In experiments on NiSi (orthorhombic Pnma), a = 5.178, b = 3.331 Å (Pnma setting, powder XRD, on the paper's own axes). In experiments on unstrained NiSi (Pnma), the density is 5.92 g/cm³. Within DFT-PBEsol, MnP-type NiSi (Pnma) (biaxial ε_∥ = -1.2%, (001) plane) is found to have a lattice constant a of 5.021 Å, a lattice constant b of 3.335 Å, a lattice constant c of 5.576 Å, a density of 6.174 g/cm³, a mean distance to the nearest neighbour of 2.255 Å and a shortest distance from Ni to its first shell of neighbours of 2.255 Å.
Within DFT-PBE, Er4Mn3Sn8 (Pmm2) is found to have a lattice constant a of 4.349 Å, a lattice constant b of 4.352 Å and a lattice constant c of 19.18 Å.
Within DFT-PBE, HfW3Mo2N6 (C2/m) (-1.2% biaxial strain in the (001) plane) is found to have a lattice constant a of 14.76 Å, a lattice constant b of 2.863 Å, a lattice constant c of 5.825 Å, a density of 13.58 g/cm³, a mean distance to the nearest neighbour of 2.175 Å and a shortest distance from Mo to its first shell of neighbours of 2.162 Å.
Measurements on unstrained Ge2Sb2Te5 (trigonal, P-3m1) find a density of 6.441 g/cm³ (X-ray density). Within DFT-PBEsol, Ge2Sb2Te5 (Cm) (+1.2% [010] uniaxial strain) is found to have a lattice constant a of 13.34 Å, a lattice constant b of 6.079 Å, a lattice constant c of 9.426 Å, a density of 6.277 g/cm³, a mean distance to the nearest neighbour of 2.844 Å and a shortest distance from Ge to its first shell of neighbours of 2.738 Å.
GeHf3N8Sn4 (Pm) was studied in DFT (LDA), where its lattice constant a equals 5.339 Å, its lattice constant b equals 5.838 Å, its lattice constant c equals 7.944 Å, its density equals 8.014 g/cm³, its mean distance to the nearest neighbour equals 2.015 Å and its β of the conventional cell equals 90.53 °.
GeIn2O7Si (Cm) (biaxial ε_∥ = -1.2%, (010) plane) was studied in DFT-PBE, where its lattice constant a equals 6.640 Å, its lattice constant b equals 8.984 Å, its lattice constant c equals 4.830 Å, its density equals 5.223 g/cm³, its mean distance to the nearest neighbour equals 1.772 Å and its shortest distance from O to its first shell of neighbours equals 1.615 Å.
Zn2STe (P3m1) was studied in DFT-PBEsol, where its lattice constant a equals 4.047 Å, its lattice constant c equals 13.24 Å, its density equals 5.138 g/cm³ and its mean distance to the nearest neighbour equals 2.422 Å.
Al6AsP2Sb3 (Cm) (+1.6% [001] uniaxial strain) was studied in DFT-PBE, where its lattice constant a equals 7.227 Å, its lattice constant b equals 12.44 Å, its lattice constant c equals 7.365 Å, its density equals 3.544 g/cm³, its mean distance to the nearest neighbour equals 2.493 Å and its shortest distance from P to its first shell of neighbours equals 2.412 Å.
Within PBE+D3(BJ), In4SSeTe2 (P3m1) is found to have a lattice constant a of 4.130 Å, a lattice constant c of 16.93 Å, a density of 5.483 g/cm³ and a mean distance to the nearest neighbour of 2.719 Å.
BGe2Nb (R3m) was studied in DFT-PBEsol, where its lattice constant a equals 3.191 Å, its lattice constant c equals 20.48 Å, its density equals 6.867 g/cm³ and its mean distance to the nearest neighbour equals 2.371 Å.
Within DFT (LDA), Co6TaW (P-6m2) (biaxial ε_∥ = +0.75%, (0001) plane) is found to have a lattice constant a of 5.070 Å, a lattice constant c of 4.016 Å, a density of 13.34 g/cm³, a mean distance to the nearest neighbour of 2.446 Å, a shortest distance from W to its first shell of neighbours of 2.515 Å and a longest distance from W to its first shell of neighbours of 2.536 Å.
In the lab, PbTiO3 (cubic perovskite, Pm-3m) at ambient pressure shows a = 3.964 Å (cubic phase). In the lab, PbTiO3 (macedonite, tetragonal perovskite, P4mm) at ambient pressure shows a density of 7.82 g/cm³. Within DFT (r2SCAN), PbTiO3 (Pm-3m) (at 20 GPa) is found to have a lattice constant a of 3.824 Å, a density of 9.000 g/cm³, a mean distance to the nearest neighbour of 2.070 Å and a mean distance from the Ti site to its 6 nearest neighbours of 1.912 Å.